Calculated properties

CrSiTe3 (chromium silicon telluride) in R-3
functional: r2SCAN+D3(BJ)
theoretical band-gap energy: 0.7 eV
measured: band gap = 0.4 eV (layered rhombohedral R-3, single crystal, 300 K, UV-visible absorption)

Li5PS in P4/mmm, [001] axis strained uniaxially by -0.8%
functional: HSE06
theoretical band-gap energy: 2.2 eV